Al3P2As (P3m1, No. 156) / r2SCAN (remark: without LO-TO splitting) / top optical phonon: 443 cm⁻¹
CaZnO2 (Cmmm, No. 65) / MACE-MPA-0 (machine-learned potential) (remark: without LO-TO splitting) / top optical phonon: 525 cm⁻¹
ZnAl2 (I4/mmm, No. 139), at p = 4 GPa / PET-OMat-S (machine-learned potential) (remark: without LO-TO splitting) / top optical phonon: 304 cm⁻¹
wurtzite magnesium telluride / PBE (remark: without LO-TO splitting) / top optical phonon: 254 cm⁻¹
Li2NiAs2 (Cmcm, No. 63) / PET-OMat-S (machine-learned potential) (remark: without LO-TO splitting) / top optical phonon: 352 cm⁻¹
AgAlSeS (I212121, No. 24), (001) in-plane biaxial strain of -3% / PBEsol (remark: without LO-TO splitting) / top optical phonon: 424 cm⁻¹
potassium metaarsenite (Pbcm, No. 57), (100) in-plane biaxial strain of -1% / PBEsol (remark: without LO-TO splitting) / top optical phonon: 825 cm⁻¹
ScIn2BN4 (Pm, No. 6) / PET-MAD-S 1.6 (machine-learned potential) (remark: without LO-TO splitting) / top optical phonon: 1028 cm⁻¹
PbGe11 (P3m1, No. 156) / r2SCAN (remark: without LO-TO splitting) / top optical phonon: 285 cm⁻¹
GaAl2SbAs2 (P3m1) / PBE (remark: without LO-TO splitting) / top optical phonon: 353 cm⁻¹
cubic indium(III) nitride, (001) in-plane biaxial strain of -1.5% / GFN1-xTB (tight binding) (remark: without LO-TO splitting) / top optical phonon: 431 cm⁻¹ [experimental value: InN (F-43m): highest zone-centre phonon = 457 cm⁻¹ (film, Raman scattering)]
1T-titanium(IV) sulfide, (0001) in-plane biaxial strain of +2% / r2SCAN+rVV10 (remark: without LO-TO splitting) / top optical phonon: 361 cm⁻¹